Formula  Space group  Case  Theory  Remark  Result  experiment
NiCo2S4  Fd-3m  -  GGA-PBEsol  -  D(E) averaged from about 0.4 eV below to about 0.4 eV above E$_{F}$ 0.521 states/eV per atom  -
Ti$_{3}$SiO$_{8}$  C2  -  GGA-PBEsol  -  mean atomic volume 22.0 Å³/atom  -
InSc$_{4}$N$_{5}$  I4/m  +2% equibiaxial strain in (001)  LAK  -  calculated band-gap energy 1.53 eV  -
MoWO$_{6}$  P2$_{1}$  -  PET-MAD-S 1.6 (machine-learned potential)  without LO-TO splitting  highest Γ-point phonon frequency 997 1/cm  -
PtAu  P-6m2  -  GGA-PBEsol  -  D(E) averaged from about 0.2 eV below to about 0.2 eV above E$_{F}$ 0.537 states/eV per atom; ⟨v$_{F}$⟩ 6.547 10⁵ m/s; G$_{H}$ 58.83 GPa; Young's modulus E in the Hill approximation 162.7 GPa; relative energy E$_{rel}$ vs. the CuPt-type polymorph 24.56 meV per atom; Hill-averaged Poisson ratio 0.383  -
Na$_{2}$GeO$_{3}$  Cmc2$_{1}$  +2.25% equibiaxial strain in (001)  r2SCAN+D3(BJ)  -  directionally averaged hole effective mass (harmonic mean) 3.346 m0  -
BaPbZr2O6  Amm2  -  LDA  -  formation energy -3.26 eV per atom  -
MoB2  P63/mmc  -  MACE-MPA-0 (machine-learned potential)  -  K$_{0}$ 196 GPa  MoB2 (R-3m): bulk modulus 299 GPa (powder, synchrotron XRD in a diamond anvil cell)
Mg4TeO7  F-43m  -1.2% biaxial strain in the (001) plane  PET-OMat-S (machine-learned potential)  -  total energy per atom referenced to zero strain 1.264 meV per atom; half-trace of the in-plane stress tensor (compression negative) -1.410 GPa  -
Hf$_{2}$S$_{3}$Se  P3m1  -  GW (G₀W₀@PBE)  -  calculated minimum direct band gap 2.305 eV  -
NiCoFe$_{2}$  P4/mmm  lattice fixed to that of Fe$_{2}$CoPd  GGA-PBEsol  without LO-TO splitting  highest Γ-point phonon frequency 254 1/cm  -
trigonal Bi$_{2}$Pt  P31m  -  GGA-PBEsol  -  theoretical density 13.28 g/cm^3; mean NN distance 2.787 Å; lattice constant a 6.567 Å; cell parameter along the c axis 6.156 Å; minimum Pt–neighbor distance d$_{min}$ 2.745 Å  a = 6.571, c = 6.171 Å (trigonal layered, noncentrosymmetric P31m, single crystal, single-crystal X-ray diffraction); Bi2Pt (pyrite, Pa-3): density 13.526 g/cm³ (298 K)
K2GeBr6  P4/mnc  on the lattice of K2SnBr6  GGA-PBE  -  calculated minimum direct band gap 1.075 eV  -
zinc-blende MgSe  F-43m  -  PBE+D3(BJ)  -  relative permittivity ε$_{r}$ (electronic contribution, averaged over directions) 4.639; mean long-wavelength refractive index 2.154; signed birefringence (n$_{ε}$ − n$_{ω}$) 0.000  MgSe (phase not stated): refractive index 2.44 (at 589 nm); MgSe (rock-salt, Fm-3m): electronic permittivity 5.95
B2 RhMn  -  -  GGA-PBEsol  -  D(E) averaged from about 0.2 eV below to about 0.2 eV above E$_{F}$ 0.783 states/eV per atom; spin polarization near the Fermi level 76.25 %; maximum spin magnetic moment on a single atom 3.381 μ_B  RhMn (tetragonal CuAu (L1_0) type, P4/mmm): ordered moment 2.3 μB (for Mn, 77 K, neutron diffraction)
Ti$_{2}$SiGe  C2/m  -  PET-OMAD-S (machine-learned potential)  -  mean atomic volume 14.8 Å³/atom  -